First-principles data

In experiments on CsI (Pm-3m), the Debye temperature is 116.4 K (CsCl type, 286 K, from elastic constants, Hill average from single-crystal constants, ultrasonic pulse). At the HSE06 level, CsCl-type CsI (Pm-3m) shows a Debye temperature of 105 K.
At the r2SCAN+rVV10, corrected for spin-orbit coupling level, Se5 Sn1 Sr2 (P2_12_12) shows an energy of formation of -1.39 eV per atom.
In experiments on MnAl2O4 (Fd-3m), the ordered moment is 3.3 μB (spinel, for Mn, neutron diffraction). At the AM05 level, galaxite (manganese aluminum oxide) shows a spin moment of Mn of 3.83 μB.
At the optB86b-vdW level, CsCl-type TmAu shows an energy of formation of -0.93 eV per atom.
Experiment gives HgF2 (Fm-3m) a volume of 14.17 Å³/atom (diffraction). According to MACE-MPA-0 (a learned potential that was trained on PBE), at its own relaxed structure and not DFT's, cubic mercury(II) fluoride has a volume of 15.2 Å³ per atom.
At the LAK level, C1 Mg1 Ni3 (Pm-3m) shows a volume of 11.2 Å³ per atom.
Experimentally, O6 Os2 Rb1 (Fd-3m) has a Debye temperature of 230 K (beta-pyrochlore, powder, 1 K, calorimetric, specific heat). At the r2SCAN+D3 level, O6 Os2 Rb1 (Fd-3m) shows a longitudinal speed of sound of 5.88 km/s, a transverse speed of sound of 3.43 km/s and a Debye temperature of 466 K.
At the revPBE level, F6 Gd1 K3 (P2_1/c) shows a spin moment of Gd of 6.79 μB.
At the optB86b-vdW level, marcasite-type iron diselenide shows a net moment of 0.00 μB per atom.
At the r2SCAN+D3 level, skutterudite LaOs4Sb12 shows an energy of formation of -0.28 eV per atom.
In experiments on Ge1 In2 Li2 S6 (Cc), the band gap is 3.45 eV (powder). At the DD-r2SCANH with spin-orbit coupling level, Ge1 In2 Li2 S6 (Cc) (geometry: r2SCAN) shows a calculated least direct gap of 3.79 eV.
As measured, NaNO2 (Imm2) has a = 3.665, b = 5.358, c = 5.67 Å (diffraction, on the paper's own axes). At the revPBE+D3 level, ferroelectric sodium nitrite shows a lattice constant a of 3.561 Å, a lattice constant b of 5.488 Å and a lattice constant c of 5.598 Å.